Simulation summary

LiZnAl3P4 (P-43m) | DD-RSH-CAM with spin-orbit coupling | computed excess of the least direct gap over the band gap by DD-RSH-CAM: 0.00 eV
MnWI5 (Cmme) | r2SCAN+U+rVV10 | net magnetic moment: 0.00 μB/atom
Ca3ScSb3 (R3c) | r2SCAN+rVV10 | formation energy: -1.22 eV/atom
CsCd2ScTe4 (P3m1) | DFT (r2SCAN) | net magnetic moment: 0.00 μB/atom
HgSi2H6 (Pnnm) | r2SCAN+D4 | density: 3.41 g/cm³ | energy above competing phases: 64 meV/atom
Tl4SnSe3 (I4/mcm) | HSE06+D3 | computed band gap: 0.00 eV
La2O2Te (I4/mmm) | hybrid DFT (HSE06) | volume: 22.3 Å³/atom; vs observed: volume 22.13 Å³/atom (diffraction)
ScAgSn(11-21) (P-62m) | DFT (r2SCAN) | surface energy: 1.09 J/m2
Ir3PdP (P4/nmm) | DFT (r2SCAN) | formation energy: -0.25 eV/atom
K2LiMnF6 (I4/mmm) | r2SCAN+U | density: 3.31 g/cm³ | energy above competing phases: -18 meV/atom
MnSe (P-43m) | DFT (r2SCAN) | density: 4.26 g/cm³ | energy above competing phases: 36 meV/atom | cohesive energy: 3.78 eV/atom; vs observed: MnSe (α, Fm-3m): cohesive energy 697.5 kJ/mol (298 K, mass spectrometry); MnSe (α, NaCl type, Fm-3m): density 5.456 g/cm³ (X-ray lattice constant)
CsCu2As (Fd-3m) | r2SCAN+rVV10 | density: 4.12 g/cm³ | energy above competing phases: 272 meV/atom | cohesive energy: 3.06 eV/atom